Q: What does PBE0 give for δ-GaSe (space group P63mc) (+2.4% uniaxial strain along [1-100])?
A: The calculated bandgap is 2.24 eV.
Experimentally, GaSe (P63mc) has a band gap of 3.5 eV (film, 1 layer, 77 K, scanning tunnelling spectroscopy).

Task: estimate the LDA (VWN) result for Mn3Ge (space group I4/mmm).
Answer: DOS within ~0.2 eV of E_F 0.739 states/eV per atom, avg. Fermi velocity v_F 2.419 10⁵ m/s, spin polarization ratio near the Fermi energy -42.04 % and largest atomic spin magnetic moment 2.397 Bohr magnetons
When Mn3Ge (I4/mmm) is measured, the ordered moment is 1.7 μB (D0_22, for Mn, 298 K, composition Mn3.4Ge, site II, alternative solution).

Task: estimate the DFT (r2SCAN) result for Ba2MnSe4 (space group I4/mmm) (remark: not the ground state).
Answer: mass per unit volume 5.372 g/cm³, nearest-neighbor distance averaged over all atoms 2.726 angstrom, a 4.962 angstrom, c 16.20 angstrom and average distance from the Se site to the atoms in its nearest-neighbour shell 2.511 angstrom

Task: estimate the rVV10 result for Zr3VSe8 (space group R-3m).
Answer: total magnetic moment per atom 0.09 μB/atom

Q: What does HSEsol give for ordered GeTe0.5S1.5 (space group C2) (uniaxial strain ∥ [010]: -0.5%)?
A: The absorption edge at α = 10 μm⁻¹ is 3.079 eV, the reflectance R at λ = 589 nm is 21.28 %, the refractive index at 589 nm is 2.712, the optical constant k at λ = 589 nm is 0.000, the refractive index at 193 nm is 2.036 and the optical constant k at λ = 193 nm is 1.876.

Task: estimate the PET-MAD-S 1.6 (machine-learned potential) result for CdHg3Zn3Se7 (space group R3m).
Answer: lowest optical phonon frequency at Γ (imaginary shown as negative) 16.96 cm-1

Q: What does r²SCAN+D3(BJ) give for NbMo3Se6Te2 (space group P3m1)?
A: The DOS within ~0.4 eV of E_F is 0.263 states/eV per atom.

Q: What does mBEEF give for TiWMn (space group I4mm) (remark: doubtful: the cell may not be fully relaxed)?
A: The DOS within ~0.2 eV of E_F is 0.429 states/eV per atom and the avg. Fermi velocity v_F is 5.405 10⁵ m/s.

Q: What does PET-OMAD-S (machine-learned potential) give for ordered Cd0.6Hg0.4S0.6Te0.4 (space group I-4m2)?
A: The bulk modulus B is 50 GPa.

Q: What does r²SCAN+rVV10 give for Li2MnSnS4 (space group Pc)?
A: The formation energy per atom is -1.13 eV per atom.

Q: What does DFT (r2SCAN) give for Cu2CdHfSe4 (space group P1)?
A: The atomic volume is 24.6 Å³ per atom.

Q: What does WC give for Mo3Ga2 (space group P4/mbm) (cell parameters taken from Mo3Al2)?
A: The DOS within ~0.2 eV of E_F is 0.767 states/eV per atom.

Task: estimate the DFT (LDA) result for ScPt2Zn (space group P4/mmm).
Answer: DOS within ~0.2 eV of E_F 0.274 states/eV per atom

Q: What does DFT (LDA) give for MnZn3Te2Se2 (space group Cmm2) (remark: not the ground state)?
A: The hole effective mass m_h* harmonically averaged over directions is 0.268 m₀ and the largest atomic spin magnetic moment is 4.350 Bohr magnetons.

Q: What does DFT (r2SCAN) give for FeCoNi2B4 (space group Pm)?
A: The formation energy per atom is -0.25 eV per atom.

Task: estimate the hybrid DFT (HSE06) result for ordered AlP0.8As0.2 (space group R-3m).
Answer: calculated bandgap 0.00 eV

Q: What does DFT-PBEsol give for Cr4Sn (space group I4/m)?
A: The bulk modulus B is 226 GPa.

Q: What does HSE06+D3(BJ) give for Hf2Zr2NbS10 (space group P3m1) (at 2 GPa)?
A: The calculated bandgap is 0.00 eV.

Task: estimate the MACE-MPA-0 (machine-learned potential) result for Eu2Zn7Al (space group P-4m2) (-1% uniaxial strain along [110]).
Answer: atomic volume 20.0 Å³ per atom

Q: What does r²SCANh give for Ag3P11 (space group Cm) (-1% biaxial strain parallel to (100))?
A: The calculated direct gap E_g,dir is 1.877 eV and the optical transition energy (median) is 4.809 eV.

Task: estimate the DFT-PBEsol result for ordered ZnSe0.5Te0.5 (space group Cm).
Answer: formation energy per atom -0.50 eV per atom

Task: estimate the DFT (r2SCAN) result for WN (space group P6_3mc) (+0.8% biaxial strain parallel to (0001)).
Answer: calculated bandgap 0.00 eV

Q: What does GW (G₀W₀@PBE) give for HfSnO4 (space group P-4m2)?
A: The calculated bandgap is 3.20 eV.

Q: What does rev-vdW-DF2 give for Ga5N4Sb (space group R3m) (-0.5% biaxial strain parallel to (0001))?
A: The atomic volume is 14.5 Å³ per atom.